Simulation summary

TiSiO4 (F-43m), neutral Si vacancy, 24-atom cell, from the pure elements
functional: PBEsol
defect formation energy: 16.8 eV

Ta6WMo (#139)
functional: EAM (force field)
Voigt–Reuss–Hill shear modulus: 78.38 GPa
Young's modulus (Voigt–Reuss–Hill average): 209.0 GPa
stiffness matrix element C11: 324.3 GPa
stiffness matrix element C12: 130.0 GPa
stiffness matrix element C13: 170.6 GPa
stiffness matrix element C33: 287.2 GPa

LaMnAl11 (#2), substitutional Hg impurity at the Al site (next to 10 Al), 1 in 22
functional: optB88-vdW
density of electronic states g(E) within roughly 0.4 eV on either side of the Fermi level: 0.472 states/eV per atom

D022 vanadium trialuminide, substitutional Re impurity at the vanadium site, 1 in 9
functional: HSE06
density of electronic states g(E) within roughly 0.4 eV on either side of the Fermi level: 0.178 states/eV per atom

Y5ZrN6 (#12)
functional: SevenNet-0 (machine-learned potential)
Voigt–Reuss–Hill shear modulus: 92.45 GPa
Young's modulus (Voigt–Reuss–Hill average): 231.8 GPa
VRH Poisson's ratio: 0.254
longitudinal wave velocity of the polycrystalline aggregate: 6.839 km s⁻¹
transverse acoustic velocity v_T in polycrystalline form: 3.930 km s⁻¹
Debye temperature from elastic constants: 535.0 K

YCuZn (#189), (10-10) slab, 18.3 Å film
functional: r2SCAN
average distance from each atom to its closest neighbor: 2.684 angstrom
separation of the film's two opposite outermost atomic planes: 17.08 angstrom
minimum interatomic distance: 2.557 angstrom

1T-hafnium disulphide, substitutional Ge impurity at the S site, 12.5% Ge
functional: HSE06+D3(BJ)
theoretical largest spacing between adjacent energy levels near the Fermi level: 0.316 eV
theoretical ε(lowest unoccupied) − ε(highest occupied): 0.000 eV
expt.: undoped HfS2 (1T octahedral layered, P-3m1): band gap 1.96 eV

FeSi (Pm-3m)
functional: HISS
theoretical VBM–CBM gap: 0.0 eV
expt.: FeSi (B20, P213): band gap 0.06 eV (approximate value)